NbWSiC₃ (Cm) was studied in PBEsol, where its average volume per atom equals 12.3 Å³/atom.
Within SevenNet-l3i5 (machine-learned potential), CaIrP (I4₁md) is found to have an average volume per atom of 19.6 Å³/atom.
V2W2B3C (Cm) was studied in PET-OMAD-S (machine-learned potential), where its average volume per atom equals 9.4 Å³/atom.
Nb2WSi3Ge3 (C2) was studied in HSEsol, where its average volume per atom equals 14.5 Å³/atom.
Within MACE-MPA-0 (machine-learned potential), HgZnSn₂Sb₄ (Ama2) is found to have an average volume per atom of 34.1 Å³/atom.
Within MACE-MPA-0 (machine-learned potential), RuNi₄Al₅ (C2/m) is found to have an average volume per atom of 12.4 Å³/atom.
silver aluminum telluride (AgAlTe₂) (I-42d) was studied in PET-MAD-S 1.6+D3(BJ) (machine-learned potential), where its average volume per atom equals 30.1 Å³/atom. When it is measured, the volume is 29.31 Å³/atom (diffraction).
HfIrSn (Pnma) was studied in PBEsol, where its average volume per atom equals 18.9 Å³/atom.
Within MACE-MPA-0 (machine-learned potential), Fe₂Ir₃RhPt₃ (Cm) (remark: not the ground state) is found to have an average volume per atom of 14.4 Å³/atom.
Within r²SCAN+D3(BJ), Hg₂TeO₄ (P2/c) is found to have an average volume per atom of 18.8 Å³/atom.
SrNiF₄ (Cmc2₁) was studied in PBEsol (remark: not the ground state), where its average volume per atom equals 13.2 Å³/atom.
Within PET-OMAD-S (machine-learned potential), Cu₅AgAl₉ (C2) is found to have an average volume per atom of 14.2 Å³/atom.
Within SevenNet-0 (machine-learned potential), Ti₆Al₂PN (C2/m) is found to have an average volume per atom of 15.6 Å³/atom.
Within PBEsol, RuCoCuAl (F-43m) is found to have an average volume per atom of 12.1 Å³/atom.
Li₂CuAgO₄ (Pmm2) was studied in PBEsol, where its average volume per atom equals 11.3 Å³/atom.
A15 Nb₃Rh was studied in LDA, where its average volume per atom equals 16.4 Å³/atom. As measured, Nb3Rh (Pm-3n) has a volume of 16.73 Å³/atom (diffraction).